With PBEsol, we obtain for γ-tin nitride a theoretical E_gap of 0.48 eV. Experiment gives it a band gap of 1.6 eV (powder, soft X-ray absorption and emission spectroscopy).
With r2SCAN, we obtain for CsCl-type IrZr a ΔHf of -0.85 eV atom⁻¹.
With vdW-DF3-opt2, we obtain for cubic Os2KO6 (Fd-3m) a ΔHf of -1.34 eV atom⁻¹.
With rev-vdW-DF2, we obtain for rhombohedral chromium tribromide a theoretical minimum direct energy gap of 1.40 eV. Measurements on it find an optical gap of 1.48 eV (1.6 K, photoluminescence).